When PbHgSe2 (P-6m2, No. 187) (in the PbCdSe2 lattice) is calculated with DFT (LDA), the calculated Eg is 0.00 eV.
When cubic BaTiO3 (+1% (001) biaxial strain) is calculated with MS2, the calculated Eg is 1.97 eV. Measurements on unstrained BaTiO3 (Pm-3m) find a band gap of 3.41 eV (thermal gap from high-temperature equilibrium conductivity (above 600 C), conductivity minimum vs PO2).
We ran HSE06@PBE on CdZn3O4 (Pm, No. 6) (-1% uniaxial deformation along [010]) and found that its calculated Eg is 1.94 eV. Measurements on CdZn3O4 (alloy, P63mc) find a band gap of 2.46 eV (film, near-band-edge luminescence).
When AuGeN (P63mc) is calculated with DFT-PBE, the calculated Eg is 0.00 eV.
When cubic LaAlO3 (at a pressure of 3 GPa) is calculated with DFT-PBE, the calculated Eg is 3.62 eV. Measurements on LaAlO3 (amorphous) at ambient pressure find a band gap of 5.6 eV.
When BiSbS3 (R3m) is calculated with LAK, the calculated Eg is 0.88 eV.
When YAl2N3 (Cm, No. 8) is calculated with B3LYP, the calculated Eg is 3.87 eV.
We ran DFT-PBEsol on CuSn8Sb (C222, No. 21) (in the AuSn8Sb lattice) and found that its calculated Eg is 0.00 eV.
We ran PBEsol+D3(BJ) on InSb (P4/mmm, No. 123) and found that its calculated Eg is 0.00 eV. In the lab, InSb (zincblende, F-43m) shows a band gap of 0.17 eV (300 K).
We ran DFT-r2SCAN on GeSiO4 (P-6m2) (at 4 GPa) and found that its calculated Eg is 5.29 eV.
When Si3Ge2Sn (P3m1, No. 156) (+1.2% (10-10) biaxial strain) is calculated with DFT-PBE, the calculated Eg is 0.00 eV.
We ran TPSS on CaSn (Cmcm, No. 63) and found that its calculated Eg is 0.00 eV.
We ran DFT-PBEsol on WC (Cmcm) and found that its calculated Eg is 0.00 eV. Experimentally, WC (P-6m2) has a band gap of 0 eV (a metal, no gap).
When CuAu-ordered GaAlN2 (P-4m2, No. 115) (sheared by +1.5% between the [110] and [001] axes) is calculated with r2SCAN+D3(BJ), the calculated Eg is 3.47 eV.
When ZrVMn (Imma, No. 74) is calculated with DFT-PBE, the calculated Eg is 0.00 eV.
When LuBiTa2Se8 (Cm, No. 8) is calculated with DFT-PBEsol, the calculated Eg is 0.48 eV.